Simulation summary

- Dy4Tl5 (P63/mcm): r2SCAN, for the best-conducting or the mean polarisation (remark: above a zero of ε1 at 4.21 eV that is too damped to count) energy of the lowest-lying plasmon mode for the most conducting or the mean polarization 11.26 eV
- wurtsalt ZnZrN2 (P3m1): the Bethe-Salpeter equation for an X-ray absorption spectrum (on r2SCAN's bands) (remark: at one of N's 2 sites) X-ray absorption cross section at the first maximum of the nitrogen K edge from the Bethe–Salpeter equation 1.81 Mb
- tetragonal TaYSr2O6 (I4/m, no. 87): HSE06 calculated direct gap E_g^dir 5.51 eV [experimental value: TaYSr2O6 (P21/c): optical gap = 4.7 eV (at room temperature, from the onset of optical absorption)]
- (11-20)-oriented trigonal ZnRh3Sc2 surface (P-3m1, no. 164): r²SCAN WF 4.1 eV
- YSe2 (C2/m): r²SCAN calculated density 4.85 g/cm3, energy relative to the most stable decomposition products 59 meV atom⁻¹, crystal binding energy relative to isolated atoms 4.84 eV/atom
- Sc2GaP (Cmcm), (010) surface: r²SCAN WF 3.9 eV
- (11-20)-oriented rhombohedral ordered HgTe0.25Se0.75 surface (R3m, no. 160): r2SCAN+rVV10 IP 5.3 eV
- alpha-MnO2: Boltzmann equation in r2SCAN+U (remark: without scattering by spins) κ_lat anisotropy (most conductive over least conductive direction) at T = 300 K calculated with r2SCAN+U 3.09, r2SCAN+U phonon thermal conductivity at 300 K in the direction of poorest heat conduction 35.97 W/(m·K), Tr(κ_ph)/3 at 300 K from the phonon Boltzmann equation at the r2SCAN+U level 61.02 W/(m·K) [experimental value: thermal conductivity = 0.65 W/(m K) (α, 300 K, n-type, hydrothermally synthesized sample)]